Computed values

PET-OMat-S (machine-learned potential) predicts that Ni3PtGe2Si2 (Pm) (uniaxial [001] strain of -1.5%) has a strain energy of 0.811 meV/atom and a uniaxial tensile stress (negative in compression) of -1.325 GPa.

In the lab, Cu2Sb (P4/nmm) shows a = 3.99, c = 6.09 Å (Cu2Sb type) and a density of 8.339 g/cm³. GGA-PBEsol gives cuprostibite (Cu2Sb) a lattice parameter along the a axis of 3.959 Å, a c of 6.049 Å, a density ρ of 8.716 g/cm^3 and an avg. NN distance r_NN of 2.569 Å.

DFT-LDA gives SrCaBr4 (P4/nmm) (on the lattice of SrPbBr4) a calculated energy band gap of 2.62 eV.

PET-OMat-S+D3(BJ) (machine-learned potential) predicts that chalcopyrite CdSiAs2 (I-42d) has a cell volume per atom of 23.8 Å3/atom.

PET-MAD-S 1.6 (machine-learned potential) gives Cd5S4Se (R3m) an enthalpy of formation of -0.81 eV per atom.

GGA-PBE gives Ag7CuO4 (R-3m) ((10-10) biaxial strain, ε = -2%) a strain energy of 0.687 meV/atom and a mean biaxial stress (tension positive) of -0.283 GPa.

PET-OMAD-S (machine-learned potential) gives a free-standing 2D crystal of MoWTaS6 (strained +2.4% along both in-plane axes) a lowest zone-centre optic mode frequency (negative when imaginary) of 87.27 cm-1.

GGA-PBE gives Ni2BaPAs (P4mm) (uniaxial strain ∥ [110]: +1.6%, transverse dimensions constant) a DOS near E_F (about ±0.2 eV) of 0.785 states/eV per atom, a spin polarisation near the Fermi level of -42.44 %, a maximum spin magnetic moment on a single atom of 0.200 μB, a strain energy of 1.484 meV/atom and a uniaxial tensile stress (negative in compression) of 1.607 GPa.

Measurements on AlRu (Pm-3m) find a volume of 13.39 Å³/atom (diffraction). r2SCAN meta-GGA predicts that CsCl-type AlRu has a cell volume per atom of 13.3 Å3/atom.

DFT-LDA predicts that zinc-blende CdS (F-43m) has an elastic stiffness constant C44 of 27.73 GPa.

MACE-MPA-0+D3(BJ) (machine-learned potential) gives AgO4I (I-42m) ((001) biaxial strain, ε = -0.5%) (remark: doubtful: it relaxed to a cell whose proportions differ from the given one's by over 8%) a lowest zone-centre optic mode frequency (negative when imaginary) of 50.31 cm-1.

r2SCAN meta-GGA gives BaAl2HfO6 (I-42m) a m_e* of 1.61 m₀.